HSE06 predicts that TlSbF6 (R-3) has a calculated direct gap E_g^dir of 5.68 eV.
r2SCANh predicts that KAu3S2 (P-3m1) has a calculated direct gap E_g^dir of 3.01 eV and a theoretical density of 6.99 g/cm³.
r2SCAN predicts that BaCdS2 (Cmcm) has a calculated direct gap E_g^dir of 2.17 eV.
HSE06 gives Pr4O4Se3 (Amm2) (remark: 4f levels left out) a calculated direct gap E_g^dir of 2.28 eV. As measured, Pr4O4Se3 (Amm2) has an optical gap of 1.9 eV (roughly, at an unstated temperature, by diffuse reflectance).
HSE06 gives Hf2SnN4 (Fd-3m) a calculated direct gap E_g^dir of 0.63 eV, a theoretical density of 9.55 g/cm³ and an energy relative to the most stable decomposition products of 77 meV/atom.
HSE06 gives AgGa(SeO3)2 (P-3m1) a calculated direct gap E_g^dir of 4.50 eV.
HSE06 gives B-Ta2O5 (C2/c) a calculated direct gap E_g^dir of 4.99 eV. Experimentally, Ta2O5 (Amm2) has a band gap of 4.0 eV (powder, diffuse reflectance).
HSE06 predicts that CsZnSb2 (P2_1/c) has a calculated direct gap E_g^dir of 1.02 eV.
r2SCAN predicts that RuC (F-43m) has a calculated direct gap E_g^dir of 1.19 eV.
HSE06 gives TlGaTe2 (I4/mcm) a calculated direct gap E_g^dir of 0.90 eV and a calculated E_g (with SOC) of 0.70 eV. In experiments on it, the band gap is 1.2 eV (indirect).
HSE06 predicts that Mg3GaN3 (R3m) has a calculated direct gap E_g^dir of 2.47 eV, a theoretical density of 3.63 g/cm³ and an energy relative to the most stable decomposition products of 50 meV/atom.
HSE06+D3 predicts that TlOH (Cmc2_1) has a calculated direct gap E_g^dir of 1.90 eV, a theoretical density of 7.24 g/cm³ and an energy relative to the most stable decomposition products of 28 meV/atom. In the lab, TlOH (phase not stated) shows a density of 7.44 g/cm³ (298 K).
HSE06 gives HgPt2S3 (I-4m2) a calculated direct gap E_g^dir of 1.69 eV and a theoretical density of 9.19 g/cm³.
HSE06 gives LiOH (P2_13) a calculated direct gap E_g^dir of 6.46 eV.
HSE06+D3 predicts that Zn2SeIBr (Imm2) has a calculated direct gap E_g^dir of 2.94 eV, a theoretical density of 5.01 g/cm³ and an energy relative to the most stable decomposition products of 11 meV/atom.
BEEF-vdW predicts that Bi2Si2O7 (C2/m) has a calculated direct gap E_g^dir of 2.50 eV.
HSE06 predicts that MgBr2 (P-3m1) has a calculated direct gap E_g^dir of 5.50 eV. Experimentally, it has a band gap of 8.2 eV.
HSE06 gives RbInTe2 (I4/mcm) a calculated direct gap E_g^dir of 2.16 eV.
r2SCAN gives LiAlWO5 (Cc) a calculated direct gap E_g^dir of 3.84 eV.
HSE06 gives CsK2BP2 (I4/mmm) a calculated direct gap E_g^dir of 2.63 eV.
HSE06 predicts that Sr2CeTa2N6 (I4/mmm) has a calculated direct gap E_g^dir of 1.86 eV.
HSE06 predicts that Ba2OsH6 (Fm-3m) has a calculated direct gap E_g^dir of 3.41 eV.
r2SCAN predicts that BaCdOTe (Cmc2_1) has a calculated direct gap E_g^dir of 2.04 eV.
r2SCAN+rVV10 predicts that NaBF4 (I4_1/amd) has a calculated direct gap E_g^dir of 9.28 eV.
HSE06 predicts that SrTeI (P2_1/c) has a calculated direct gap E_g^dir of 1.60 eV.
r2SCAN+rVV10 predicts that Zn2PoO3Cl2 (P2_1/m) has a calculated direct gap E_g^dir of 3.31 eV.
HSE06 gives AlAsO4 (I41md) a calculated direct gap E_g^dir of 2.90 eV.
r2SCAN gives MgAlCH (P63mc) a calculated direct gap E_g^dir of 2.77 eV.
HSE06 gives SrGeB2O6 (P1) a calculated direct gap E_g^dir of 6.58 eV.
r2SCAN predicts that K2Zr(PO4)2 (P-3) has a calculated direct gap E_g^dir of 5.40 eV.
HSE06 gives Y2O2S (P6_3/mmc) a calculated direct gap E_g^dir of 4.12 eV.
r2SCAN gives CsVO3 (Pbcm) a calculated direct gap E_g^dir of 3.51 eV.